Computed values

Ruddlesden-Popper Sr2SnO4 (space group I4/mmm) | CHGNet 0.3.0 (machine-learned potential) | atomic volume 15.4 A^3/atom
In2 N1 P1 (space group No. 156) | PW91 | atomic volume 21.4 A^3/atom
ordered Ge0.2Si0.8 (space group No. 160) | Tersoff (force field) | atomic volume 20.5 A^3/atom
Pb3ZrTi2O9 (space group P4mm), +1.2% biaxial strain in the (100) plane | SevenNet-0 (machine-learned potential) | atomic volume 14.5 A^3/atom
Nb (space group Fm-3m) | GGA-PBE | atomic volume 18.9 A^3/atom [expt.: Nb (Im-3m): volume = 18.56 Å³/atom (diffraction)]
BaS (space group P63/mmc), started as NiAs type | r²SCAN | atomic volume 33.3 A^3/atom [expt.: BaS (Fm-3m): volume = 32.58 Å³/atom (diffraction)]
Ag1 Cl6 Cs2 Sb1 (space group No. 123), ordered P4/mmm structure with 67% unlike-atom pairs | PET-MAD-S 1.6+D3(BJ) (machine-learned potential) | atomic volume 30.4 A^3/atom [expt.: Ag1 Cl6 Cs2 Sb1 (Fm-3m): volume = 30.32 Å³/atom (213 K, diffraction)]
Al3 Ga2 In1 N6 (space group No. 8), [100] axis strained uniaxially by +3% | MACE-MPA-0 (machine-learned potential) | atomic volume 11.9 A^3/atom
ordered Ga0.5Al0.5As0.5Sb0.5 (space group No. 160) | LDA | atomic volume 25.3 A^3/atom
Ba2CuTe3 (space group P-6), at 4 GPa | PET-OMAD-S (machine-learned potential) | atomic volume 40.7 A^3/atom
4H-SiC (space group No. 186), biaxially strained by +2% in the (0001) plane | PET-OMat-S (machine-learned potential) | atomic volume 10.9 A^3/atom [expt.: unstrained SiC (R3m): volume = 10.34 Å³/atom (diffraction)]
C3 Si1 Sn6 (space group No. 160) | vdW-DF2 | atomic volume 24.5 A^3/atom
Mo2 W5 (space group No. 69), biaxially strained by +1.5% in the (001) plane | GGA-PBE | atomic volume 16.3 A^3/atom
MgZnO2 (space group R3m), +1.2% uniaxial strain along [11-20] | LDA | atomic volume 11.7 A^3/atom
Ca1 Cu3 Zn2 (space group No. 65) | PET-MAD-S 1.6 (machine-learned potential) | atomic volume 15.5 A^3/atom
ordered LuIn1.5Ga1.5 (space group No. 25) | WC | atomic volume 20.7 A^3/atom
AuCu3-type ScIn3 | SevenNet-0 (machine-learned potential) | atomic volume 23.4 A^3/atom [expt.: volume = 22.18 Å³/atom (diffraction)]
Au1 Cd1 In8 (space group No. 21) | SevenNet-l3i5 (machine-learned potential) | atomic volume 26.7 A^3/atom
L12 Fe3Pt (space group No. 221), [001] axis strained uniaxially by -1% | GGA-PBEsol | atomic volume 12.3 A^3/atom [expt.: unstrained Fe3Pt (Pm-3m): volume = 12.97 Å³/atom (diffraction)]
ordered Cs2Hf0.5Ti0.5Cl6 (space group No. 166) | GGA-PBE | atomic volume 33.2 A^3/atom
ordered NiSi0.25Ge0.75 (space group No. 6), biaxially strained by -1.6% in the (100) plane | LDA | atomic volume 12.3 A^3/atom
C1 Hf1 Nb1 Sn1 (space group No. 160), at 1 GPa | SevenNet-l3i5 (machine-learned potential) | atomic volume 19.5 A^3/atom
Co1 Ge2 Ni3 Si2 (space group No. 6), biaxially strained by +1% in the (001) plane | SevenNet-l3i5 (machine-learned potential) | atomic volume 12.8 A^3/atom
HfZr3C4 (space group P-43m) | GGA-PBE | atomic volume 16.3 A^3/atom